Benchmark for antiperovskite Ca3PbO (Pm-3m)

Lattice constant a: calculated: PBE 4.873 Å; PBEsol 4.804 Å; r2SCAN 4.846 Å | lab: 4.847 Å (diffraction); 4.85 Å (single crystal, 295 K, single-crystal X-ray diffraction)
Volume: calculated: rSCAN 22.77 Å³/atom; PBEsol 22.16 Å³/atom; r2SCAN 22.63 Å³/atom; LAK 23.4 Å³/atom; PBE 23.2 Å³/atom; WC 22.19 Å³/atom; SG4 22.34 Å³/atom; SevenNet-0 (machine-learned potential) 23.28 Å³/atom; CHGNet 0.3.0 (machine-learned potential) 23.42 Å³/atom; LDA 21.26 Å³/atom; r2SCAN+rVV10 22.35 Å³/atom; HSE06 22.8 Å³/atom; vdW-DF-cx 22.33 Å³/atom; revTPSS 22.91 Å³/atom | lab: 22.77 Å³/atom (diffraction)